{"compound": "TiGeO4", "space_group": "Pmn21, #31", "method": "DFT (PBEsol)", "lattice parameter a [Å]": 2.910, "b lattice parameter [Å]": 9.044, "unit cell dimension c [Å]": 4.516, "volumetric mass density [g/cm3]": 5.155, "nearest-neighbor distance averaged over all atoms [Å]": 1.904, "shortest interatomic distance [Å]": 1.899}
{"compound": "GeSi4C4Sn", "space_group": "Cm, #8", "system": "substitutional In impurity at the Si site (site 1 of 4), site fraction 1/12", "method": "DFT (PBE)", "remark": "doubtful", "DOS near EF (about ±0.4 eV) [states/eV per atom]": 0.053}
{"compound": "α-LiBO2 (010) surface", "system": "d_slab = 10.9 Å", "method": "HSE06@PBE", "calculated band gap [eV]": 6.94, "lab value": "bulk LiBO2 (P21/c): optical gap = 7.56 eV (vacuum-UV transmission cutoff)"}
{"compound": "VPt3", "space_group": "Pm-3m", "system": "(111) surface, 4.5 Å film", "method": "r2SCAN meta-GGA", "DOS near EF (about ±0.2 eV) [states/eV per atom]": 1.138, "spin polarization around the Fermi energy [%]": 13.86, "maximum local spin moment [μB]": 1.643}